{"formula": "Ge3N2P2", "sg": "Pm, #6", "xc": "r2SCAN", "N(E) within ~0.4 eV of E_F [states/eV per atom]": 0.100}
{"formula": "HgCd2Zn2S5", "sg": "R3m, #160", "xc": "PBEsol", "directionally averaged hole effective mass (harmonic mean) [m_0]": 0.261}
{"formula": "Nb3CN2", "sg": "P-3m1, #164", "xc": "PBEsol", "ΔH_f [eV per atom]": -1.02}
{"formula": "WMo", "sg": "R3", "case": "-2.4% biaxial strain in the (10-10) plane", "xc": "PBEsol", "computed bandgap [eV]": 0.00}
{"formula": "PbZnS2", "sg": "R-3m", "xc": "LAK", "ΔH_f [eV per atom]": -0.68}
{"formula": "WMo2GeSi5", "sg": "Cm, #8", "xc": "MACE-MPA-0 (machine-learned potential)", "ΔH_f [eV per atom]": -0.39}
{"formula": "As2Se3 (arsenic selenide)", "case": "two-dimensional crystal, uniaxial strain ε_yy = +2.4%, y in-plane and ⊥ shortest lattice vector", "xc": "PBE0@PBE", "VBM depth below vacuum [eV]": 5.88}
{"formula": "Ni2RuGe", "sg": "Fm-3m, #225", "xc": "PET-OMat-S (machine-learned potential)", "ΔH_f [eV per atom]": 0.09}
{"formula": "ordered Zr0.5Ti0.5H", "sg": "Pmmm, #47", "case": "under biaxial strain of -1% in the (010) plane", "xc": "PET-OMAD-S (machine-learned potential)", "volume [A^3/atom]": 11.2}
{"formula": "LuCdGe", "sg": "P63/mmc, #194", "case": "with the lattice vectors of LuAuGe", "xc": "AM05", "N(E) within ~0.2 eV of E_F [states/eV per atom]": 0.389}
{"formula": "IrPt3Si4", "sg": "Pm", "case": "-1.2% biaxial strain in the (010) plane", "xc": "r2SCAN", "computed bandgap [eV]": 0.00}
{"formula": "HfTa3", "sg": "Cmmm, #65", "case": "uniaxially strained by +1.5% along [001]", "xc": "LAK", "N(E) within ~0.2 eV of E_F [states/eV per atom]": 1.353}
{"formula": "E-phase TiNiSi", "case": "under biaxial strain of +1.5% in the (001) plane", "measured": "unstrained TiNiSi (Pnma): volume = 13.19 Å³/atom (diffraction)", "xc": "PBEsol", "volume [A^3/atom]": 13.1}
{"formula": "Zr3Si3N8", "sg": "R-3m", "xc": "mBJ", "computed bandgap [eV]": 1.95}
{"formula": "tellurium-I", "measured": "volume = 34.00 Å³/atom (diffraction)", "xc": "LDA", "volume [A^3/atom]": 32.1}
{"formula": "InY2AlN4", "sg": "P-4m2, #115", "xc": "SCAN", "m_e* [m_0]": 0.20}
{"formula": "Co2NiCu2", "sg": "Imm2", "case": "-0.5% biaxial strain in the (010) plane", "xc": "MACE-MPA-0 (machine-learned potential)", "E_strain [meV/atom]": 0.426, "average in-plane stress (tensile positive) [GPa]": -1.226}
{"formula": "ScGa2AlO6", "sg": "R3, #146", "xc": "MACE-MPA-0 (machine-learned potential)", "volume [A^3/atom]": 10.1}
{"formula": "BaPbZrNbO6", "sg": "P4mm", "case": "at 5 GPa", "xc": "PBEsol", "volume [A^3/atom]": 13.5}
{"formula": "Sc2InAl2N5", "sg": "R3m", "case": "R3m order with 12% unlike pairs", "xc": "PBEsol", "m_e* [m_0]": 0.58}
{"formula": "LiCrS2", "sg": "P-3m1", "xc": "PBEsol", "remark": "not the ground state", "polycrystalline shear modulus in the Voigt-Reuss-Hill approximation [GPa]": 44.17, "Hill-averaged Young's modulus [GPa]": 109.1, "c11 [GPa]": 154.6, "c12 [GPa]": 46.65, "c13 [GPa]": 31.54, "c33 [GPa]": 103.9}
{"formula": "TiSe", "sg": "Pnma", "measured": "volume = 17.56 Å³/atom (diffraction)", "xc": "PBE", "volume [A^3/atom]": 17.7}
{"formula": "CdHgS2", "sg": "P3m1", "xc": "LDA", "ΔH_f [eV per atom]": -0.49}
{"formula": "ZnSnSb2", "sg": "I-42d", "case": "+1.6% uniaxial strain along [001], other dimensions held", "xc": "PET-MAD-S 1.6 (machine-learned potential)", "minimum optical phonon frequency ω_min at the Γ point (imaginary modes negative) [cm⁻¹]": 58.91}
{"formula": "SiSe2 (silicon diselenide)", "sg": "Pa-3, #205", "measured": "SiSe2 (phase not stated): band gap = 2.4 eV", "xc": "HSE06", "computed bandgap [eV]": 0.00}
{"formula": "YLuAl2O6", "sg": "P-3m1, #164", "case": "under biaxial strain of -3.6% in the (0001) plane", "xc": "HSE06@PBE", "computed bandgap [eV]": 5.92}
{"formula": "Pb4HfZrSn2O12", "sg": "Amm2", "xc": "PBEsol", "computed bandgap [eV]": 2.31}
{"formula": "CuZr", "sg": "Cm, #8", "case": "under biaxial strain of +1.5% in the (001) plane, other dimensions fixed", "xc": "MACE-MPA-0 (machine-learned potential)", "E_strain [meV/atom]": 5.070, "average in-plane stress (tensile positive) [GPa]": 2.950}
{"formula": "bunsenite (nickel(II) oxide)", "measured": "volume = 9.11 Å³/atom (diffraction)", "xc": "PBE", "remark": "not the ground state", "volume [A^3/atom]": 9.4}
{"formula": "Ru2PtNi", "sg": "P4mm", "xc": "PBEsol", "computed bandgap [eV]": 0.00}
{"formula": "klockmannite copper monoselenide", "sg": "P63/mmc, #194", "case": "under biaxial strain of +2.4% in the (0001) plane", "xc": "revPBE", "N(E) within ~0.4 eV of E_F [states/eV per atom]": 0.367}
{"formula": "BaSrRuTiO6", "sg": "P4/nmm, #129", "xc": "LDA", "remark": "doubtful: it includes the strain energy of another functional's geometry", "energy per atom referenced to the F-43m atomic arrangement [meV/atom]": 6.380}